Calculated properties

* In2AlN3 (P63mc), neutral N vacancy (next to 3 Al and 1 In), 48-atom cell, from the pure elements: DFT (r2SCAN) E_form 3.8 eV
* Sc8C3N (R-3m), neutral H interstitial, 48-atom cell: hybrid DFT (HSE06) near-Fermi-level density of states (DOS, window half-width ≈ 0.4 eV) 0.347 states/eV per atom
* Cu2HgO4 (I41/amd), neutral Hg-on-Cu antisite, 28-atom cell: DFT (PBEsol) (remark: doubtful: the moment doesn't fit the electron count, so bands are partly filled on this k-mesh) M_tot per cell 0.887 Bohr magnetons, maximum spin magnetic moment on a single atom 0.189 Bohr magnetons
* Ti₄TaAl₂C₃ (R3m), Cl substitutional on C (site 3 of 3), substitution level 1/12: DFT (r2SCAN) substitutional energy 1.5 eV
* Al3SbAs2 (Cmcm): OFR2 mean atomic volume 20 Å³/atom
* ordered MgMo₀.₅W₀.₅N₂ (C2/m): SevenNet-0 (machine-learned potential) mean atomic volume 10 Å³/atom
* Bi₂Te₂Se (P2₁/m), (0 1 0)-oriented surface, 8.7 Å thick film: DFT (r2SCAN) ionization potential 5.5 eV
* Zr₂TaVNb₁₂ (Imm2): DFT (PBEsol) polycrystalline longitudinal elastic wave velocity vl 4.809 km s⁻¹, transverse acoustic velocity vT in polycrystalline form 1.835 km s⁻¹, θD from elastic constants 237.7 K
* SrCaRu2Pb4O12 (P-1): DFT (PBEsol) net magnetization 0.2 μ_B/atom
* Ga7AlP4As4 (P3m1), Si substituting for As (site 4 of 4), 1 in 12: hybrid DFT (HSE06) (remark: doubtful: it includes the strain energy of another functional's geometry) substitutional energy 1.9 eV
* Ni₂B (Fm3̄m): r²SCAN+rVV10 mean atomic volume 9 Å³/atom; vs experiment: Ni2B (I4/mcm): volume 8.82 Å³/atom (diffraction)
* SrCaYO₃ (C2/m): hybrid DFT (HSE06) formation energy -2.8 eV/atom
* SrPt2Si (P6222), (11-20) surface, 4.1 Å film: DFT (r2SCAN) specific surface energy 1.2 J/m2
* InAl₂P₂As (P6₃mc), (101̄0)-oriented surface, 10.4 Å thick film: LAK theoretical minimum direct band gap 1.499 eV
* Ca₃Y (P4/nmm), (1 1 0)-oriented surface, 8.0 Å thick film: HISS WF 2.7 eV
* Ca8Pd3Au3Zn2 (Fmm2): hybrid DFT (HSE06) (remark: doubtful: it includes the strain energy of another functional's geometry) ΔH_mix relative to Ca₄Au₃Zn (Pmm2) and Ca₄Pd₃Zn (Pmm2) -9.653 meV per atom